| compound | symmetry | case | method | remark | average volume per atom [Å3/atom] | expt. |
|---|---|---|---|---|---|---|
| B2NP | #35 | - | r²SCAN+D3(BJ) | - | 12.9 | - |
| Ti4CN3 | #123 | - | PET-OMAD-S (machine-learned potential) | - | 9.4 | - |
| DyMn3Rh3As4 | #38 | - | PBE | - | 15.6 | - |
| PbSiS4 | P-4m2 | - | PBE+D3(BJ) | - | 23.4 | - |
| ZrTiN | Cmmm | -2% uniaxial strain along [010] | PET-OMAD-S (machine-learned potential) | - | 13.7 | - |
| Mg3Pb5O8 | Imm2 | - | vdW-DF-C09 | doubtful: it relaxed to a cell whose proportions differ from the given one's by over 8% | 18.0 | - |
| C14 HfAl2 | - | +1% isotropic strain within the (0001) plane | r2SCAN | - | 17.3 | - |
| KLaTe2 | #166 | - | MACE-MPA-0 (machine-learned potential) | - | 40.1 | volume = 38.36 Å³/atom (diffraction) |
| zinc-blende SiGe | - | - | GFN1-xTB (tight binding) | - | 23.1 | - |
| AlNbCo6 | #123 | - | PET-OMat-S (machine-learned potential) | - | 11.7 | - |
| ZrTiSi2 | #25 | - | LDA | - | 15.5 | - |
| La2CrO6 | #121 | -1% isotropic strain within the (001) plane | PET-OMat-S (machine-learned potential) | - | 15.8 | unstrained La2CrO6 (C2/c): volume = 14.26 Å³/atom (diffraction) |
| Sr3HfZr2O9 | #123 | uniaxial strain ε = -1% along [001] | PET-OMat-S (machine-learned potential) | - | 14.3 | - |
| SiGe7 | #215 | - | PBEsol | - | 22.7 | - |
| Li2CS3 | #193 | - | PBE | - | 16.2 | - |
| Mo3CrN4 | #12 | at 10 gigapascals | SevenNet-l3i5 (machine-learned potential) | - | 9.6 | - |
| Fe6CoPt5 | #123 | - | PBEsol | - | 13.0 | - |
| nickel(II) sulfide | #84 | - | PET-OMAD-S (machine-learned potential) | - | 14.0 | NiS (R3m): volume = 14.02 Å³/atom (diffraction) |
| Sn2GeSi3N8 | #6 | - | MACE-MPA-0 (machine-learned potential) | - | 12.8 | - |
| NaCr4O8 | P1 | - | PBE+U | - | 11.3 | - |
| La2Lu2N3F3 | #6 | +1% isotropic strain within the (001) plane | r2SCAN | - | 15.9 | - |
| In2Ga3P2As3 | Imm2 | -3% uniaxial strain along [001] | CHGNet 0.3.0 (machine-learned potential) | - | 24.5 | - |
| rutile-type tantalum dioxide | - | at 6 gigapascals | SCAN | - | 11.4 | TaO2 (I41/a) at ambient pressure: volume = 11.31 Å³/atom (diffraction) |
| Mo2Se3Te | #156 | - | LDA | - | 20.7 | - |